Computed values

Compound	Space group	Case	Method	Remark	Result	experiment
CdSc2SnO6	P-6m2	-	SevenNet-l3i5 (machine-learned potential)	-	formation energy -2.21 eV atom⁻¹	-
K2AgInCl6	Fm-3m	-	hybrid DFT (HSE06)	-	calculated VBM–CBM gap 2.31 eV	-
orthorhombic Ba2ZrTiO6	Pmm2, orthorhombic	-3% biaxial strain in the (001) plane	DFT (PBEsol)	-	calculated lowest direct band-gap energy E_dir 3.053 eV	-
tetragonal TiWAl6	P4/mmm, tetragonal	-	DFT (r2SCAN)	-	lowest optical phonon frequency at Γ (imaginary shown as negative) 136.9 cm⁻¹	-
Ga6N2As3Sb	P3m1	-	DFT (LDA)	-	formation energy -0.08 eV atom⁻¹	-
ZrS2	-	isolated sheet, -1.5% biaxial strain in its plane	WC	-	IP 6.92 eV	-
trigonal SnSi5C3Ge3	P3m1, trigonal	-	PET-OMAD-S (machine-learned potential)	-	formation energy 0.34 eV atom⁻¹	-
NbN	Fm-3m	-	DFT (PBE)	-	atomic volume 10.8 Å3/atom	volume 10.57 Å³/atom (diffraction)
zinc-blende CdS	F-43m	-	Stillinger-Weber (force field)	-	total energy with respect to the R3m structure (form 1) 0.00 meV atom⁻¹	-
tetragonal Sb5AlAs6	P-4m2, tetragonal	at 6 GPa	AM05	-	atomic volume 26.3 Å3/atom	-
hexagonal Ti3C2Si	P63/mmc, hexagonal	-1.6% biaxial strain in the (0001) plane	CHGNet 0.3.0 (machine-learned potential)	-	energy relative to the unstrained structure 4.246 meV atom⁻¹; half-trace of the in-plane stress tensor (compression negative) -3.659 GPa	-
α-NaOH	Cmcm	-1.5% uniaxial strain along [100]	HSEsol	-	calculated VBM–CBM gap 4.41 eV	-
tetragonal NaLaHfSnO6	I-4, tetragonal	-	DFT (PBEsol)	doubtful	orientationally averaged effective hole mass (harmonic average) 1.661 m_0	-
monoclinic SnSi2S6	C2, monoclinic	-	PW91	doubtful: it includes the strain energy of another functional's geometry	formation energy -0.46 eV atom⁻¹	-
NiCl2	-	isolated sheet	PET-OMat-S (machine-learned potential)	-	formation energy -0.81 eV atom⁻¹	-
MgZn2Se3	P3m1	-	DFT (LDA)	-	atomic volume 23.1 Å3/atom	-
orthorhombic YGa2N3	Immm, orthorhombic	-	DFT (LDA)	-	calculated lowest direct band-gap energy E_dir 0.991 eV	-
BaTaO3	Pm-3m	-	SevenNet-0 (machine-learned potential)	-	atomic volume 14.2 Å3/atom	-
trigonal Al3P2As	P3m1, trigonal	-0.5% uniaxial strain along [0001]	DFT (PBEsol)	-	average Poisson strain 0.109 %	-
TiVO4	P21/c	-	DFT (LDA)	-	shortest V–X distance (X any atom) 1.878 Å	-
monoclinic Cu7Ga	P2/m, monoclinic	-	GFN1-xTB (tight binding)	doubtful: it relaxed to a cell whose proportions differ from the given one's by over 8%; without LO-TO splitting	highest optical phonon frequency at Γ 181 cm⁻¹	-
monoclinic CuCr2S4	P2/m, monoclinic	-	DFT (PBEsol)	-	atomic volume 15.7 Å3/atom	CuCr2S4 (Fd-3m): volume 16.86 Å³/atom (diffraction)
triclinic InGaAl2Sb4	P1, triclinic	Cm order with 46% unlike pairs	revTPSS	-	calculated VBM–CBM gap 0.38 eV	-
tetragonal GaBP2	P-4m2, tetragonal	-	hybrid DFT (HSE06)	-	calculated VBM–CBM gap 1.09 eV	-